Calculated properties

Ag9Al5Ga (R3, no. 146)
functional: DFT (r2SCAN)
heat of formation: 0.01 eV atom⁻¹

Ca4Ir2PdPtN4 (Fmmm, no. 69)
functional: PET-OMat-S (machine-learned potential)
heat of formation: -0.67 eV atom⁻¹

Be6CdHgSe8 (F-43m, no. 216)
functional: DFT-LDA
heat of formation: -0.63 eV atom⁻¹

CoRuCu16 (C2/m)
functional: SOGGA
remark: doubtful: it includes the strain energy of another functional's geometry
heat of formation: 0.11 eV atom⁻¹

CaRu2BPb2 (P4/mmm, no. 123)
functional: DFT-LDA
remark: doubtful: it includes the strain energy of another functional's geometry
heat of formation: -0.07 eV atom⁻¹

HfPdCuIn (F-43m, no. 216)
functional: MS2
remark: doubtful: it includes the strain energy of another functional's geometry
heat of formation: -0.50 eV atom⁻¹

ordered ZnS0.2Te0.8 (I-4, no. 82)
functional: SevenNet-0 (machine-learned potential)
heat of formation: -0.53 eV atom⁻¹

ordered Ge0.9Si0.1 (I-4, no. 82)
functional: DFT (PBEsol)
heat of formation: 0.00 eV atom⁻¹

Sc2Pd2Sn (P4/mbm, no. 127)
functional: DFT (PBEsol)
heat of formation: -0.90 eV atom⁻¹

CuGeO3 (R3c)
functional: DFT (PBEsol)
heat of formation: -1.18 eV atom⁻¹

Cs2NaLaF6 (I4/m, no. 87)
functional: DFT (r2SCAN)
heat of formation: -3.53 eV atom⁻¹

Ba3SrAu2O (Cmmm, no. 65)
functional: DFT (PBEsol)
heat of formation: -1.10 eV atom⁻¹

Ti3NbMn4 (C2/m)
functional: hybrid DFT (HSE06)
remark: doubtful: it includes the strain energy of another functional's geometry
heat of formation: 0.56 eV atom⁻¹

Na2PbBr4 (C2/m, no. 12)
functional: DFT (PBEsol)
heat of formation: -1.35 eV atom⁻¹

NaCuC2 (P4/mmm, no. 123)
functional: hybrid DFT (HSE06)
heat of formation: 0.29 eV atom⁻¹

InAuSb (F-43m, no. 216)
functional: WC
heat of formation: -0.09 eV atom⁻¹

TiCo2Ge (P42/mmc, no. 131)
functional: DFT (r2SCAN)
heat of formation: -0.31 eV atom⁻¹
measured: TiCo2Ge (Fm-3m): formation enthalpy = -237.2 kJ/mol (powder, 298 K, high-temperature direct synthesis calorimetry)

Mg3Pd4Hg2 (P-3m1, no. 164)
functional: optB86b-vdW
remark: doubtful: it includes the strain energy of another functional's geometry
heat of formation: -0.46 eV atom⁻¹

SrCa3MgIn3 (R-3m, no. 166), R-3m order with 25% unlike pairs
functional: DFT (PBEsol)
heat of formation: -0.41 eV atom⁻¹

C12H16Cl2AgN4O2 (P-1)
functional: optPBE-vdW
remark: doubtful: it includes the strain energy of another functional's geometry
heat of formation: -0.21 eV atom⁻¹

MgSc3Au2 (P4/mmm, no. 123)
functional: PET-OMat-S (machine-learned potential)
heat of formation: -0.57 eV atom⁻¹

rubidium dibromoiodate (R-3m, no. 166)
functional: PET-OMat-S (machine-learned potential)
heat of formation: -1.12 eV atom⁻¹

MgHg2S3 (Cc, no. 9)
functional: DFT-LDA
remark: doubtful: it includes the strain energy of another functional's geometry
heat of formation: -0.65 eV atom⁻¹

Cu2InBS4 (I-4, no. 82)
functional: SevenNet-0 (machine-learned potential)
heat of formation: -0.41 eV atom⁻¹